NiIn2S4 (space group Imma); r2SCAN meta-GGA; volume 20.9 Å3/atom
bismuth copper oxide Bi3CuO6 (space group Cmc2_1, #36); r2SCAN meta-GGA; volume 14.5 Å3/atom
barium calcium telluride Ba2CaTe3 (space group P-3m1, #164); r2SCAN+rVV10; volume 39.2 Å3/atom
cadmium vanadium oxide CdV3O7 (space group Pnma, #62); r2SCAN+U; volume 12.8 Å3/atom
ordered W0.5Mo0.5F3 (space group R-3, #148); r2SCAN+U; volume 14.2 Å3/atom
Na3Co2SbO6 (space group C2/m); r2SCAN+U; volume 11.1 Å3/atom
Ba2TaVO6 (space group I4/mmm); r2SCAN+U; volume 13.3 Å3/atom
kesterite-type ZnAg2GeS4; r2SCAN meta-GGA; volume 21.5 Å3/atom
sodium samarium titanium oxide NaSmTiO4 (space group P4/nmm, #129); r2SCAN meta-GGA; volume 12.7 Å3/atom
BaMg3(CO3)4 (space group R32); r2SCAN meta-GGA; volume 10.9 Å3/atom
Mg4Sb2O9 (space group P-3c1, #165); r2SCAN meta-GGA; volume 10.8 Å3/atom
bismuth niobium oxide BiNbO4 (space group C2/c, #15); r2SCAN meta-GGA; volume 13.9 Å3/atom; vs experimental value: BiNbO4 (P-1): volume 13.55 Å³/atom (diffraction)
Cs2CdBr2Cl2 (space group I4/mmm); r2SCAN+rVV10; volume 34.8 Å3/atom
Al2Ga2As2O9 (space group Pbam, #55); r2SCAN meta-GGA; volume 11.6 Å3/atom
Sr2FeMoO6 (space group Fm-3m); r2SCAN meta-GGA; volume 12.3 Å3/atom; vs experimental value: Sr2FeMoO6 (I4/mmm): volume 12.28 Å³/atom (diffraction)
InGeTe3 (space group P-31m, #162); r2SCAN+rVV10; volume 31.9 Å3/atom
PbBiO5As (space group C2/m, #12); r2SCAN meta-GGA; volume 15.1 Å3/atom
copper tantalum vanadium sulfide Cu6TaVS8 (space group P-4m2, #115); r2SCAN meta-GGA; volume 20.1 Å3/atom
Sr3PbNiO6 (space group R-3c); r2SCAN+U; volume 14.1 Å3/atom
barium titanium oxide BaTi6O12 (space group C2/m, #12); r2SCAN+U; volume 12.1 Å3/atom
Sr2FeRhO6 (space group R-3); r2SCAN+U; volume 12.1 Å3/atom
zinc beryllium selenide ZnBe3Se4 (space group P-43m, #215); r2SCAN meta-GGA; volume 18.5 Å3/atom
potassium titanium fluoride KTi2F7 (space group P2/m, #10); r2SCAN+U; volume 13.3 Å3/atom
KCr3O8 (space group C2/m); r2SCAN+U; volume 14.8 Å3/atom; vs experimental value: volume 14.85 Å³/atom (diffraction)